Simulation summary

r2SCAN run on AgCsC2 in P42/mmc finished: static permittivity = 5.8
r2SCAN run on orthorhombic perovskite InYO3 (remark: without LO-TO splitting) finished: top optical phonon = 630 cm⁻¹ [experiment: InYO3 (P63cm): highest zone-centre phonon = 611 cm⁻¹ (powder, 295 K, Raman)]
PBEsol run on Ta2GeC in P63/mmc finished: energy of formation = -0.58 eV per atom
LDA run on Nb2V2Au3 in P3m1 (remark: not the ground state) finished: density of states within about 0.4 eV of the Fermi level = 1.149 states/eV per atom, spin polarisation near the Fermi level = 6.44 %, largest spin moment on one atom = 1.491 μB
PBEsol run on VCsOBrCl3 in P1, under biaxial strain of -1% in the (100) plane (remark: doubtful) finished: static permittivity = 7.6
PBEsol run on Pt5TiP in P4/mmm, in the ScPt5P lattice finished: resistivity at 300 K = 69.6 μΩ cm
OFR2 run on NiPdNbTa in P4mm finished: density of states within about 0.2 eV of the Fermi level = 0.624 states/eV per atom, mean Fermi velocity = 3.806 10⁵ m/s
PBEsol run on GaAlLi2I8 in C2 (remark: doubtful: it relaxed to a cell whose proportions differ from the given one's by over 8%) finished: mean electronic relative permittivity = 3.798, long-wavelength refractive index (mean over directions) = 1.949